{"compound": "orthorhombic Ti3Ga5", "space_group": "Pmmm", "method": "PET-MAD-S 1.6 (machine-learned potential)", "volume [Å³/atom]": 15.5}
{"compound": "orthorhombic Cs2Rb2AuBr3", "space_group": "Cmmm", "method": "PBEsol", "volume [Å³/atom]": 43.4}
{"compound": "tetragonal TiVCo2Bi2", "space_group": "P-4m2", "method": "r2SCAN", "remark": "doubtful", "volume [Å³/atom]": 17.9}
{"compound": "trigonal SiO2", "space_group": "P-3m1", "method": "vdW-DF3-opt2", "volume [Å³/atom]": 9.5, "expt.": "SiO2 (P3121): volume = 12.56 Å³/atom (diffraction)"}
{"compound": "trigonal Mg2ZrN2", "space_group": "P-3m1", "system": "uniaxially strained by -2% along [0001]", "method": "rSCAN", "volume [Å³/atom]": 13.4}
{"compound": "VPdNi2Ge2", "space_group": "P4mm", "system": "at 5 GPa", "method": "r2SCAN", "volume [Å³/atom]": 13.0}
{"compound": "cubic ordered LaSb0.25As0.75", "space_group": "Pm-3m", "method": "LDA", "volume [Å³/atom]": 29.2}
{"compound": "tetragonal NbVO5", "space_group": "P4/nmm", "system": "under 3 GPa pressure", "method": "PBEsol", "volume [Å³/atom]": 12.9}
{"compound": "hexagonal LiAgTe", "space_group": "P-6m2", "method": "r2SCAN", "volume [Å³/atom]": 26.0}
{"compound": "PbSnSSe", "space_group": "R3m", "method": "SevenNet-0 (machine-learned potential)", "volume [Å³/atom]": 27.6}
{"compound": "tetragonal FeBi2", "space_group": "I4/mcm", "method": "PBEsol", "volume [Å³/atom]": 22.2}
{"compound": "cubic TaRhAgCu", "space_group": "F-43m", "method": "r2SCAN", "volume [Å³/atom]": 15.1}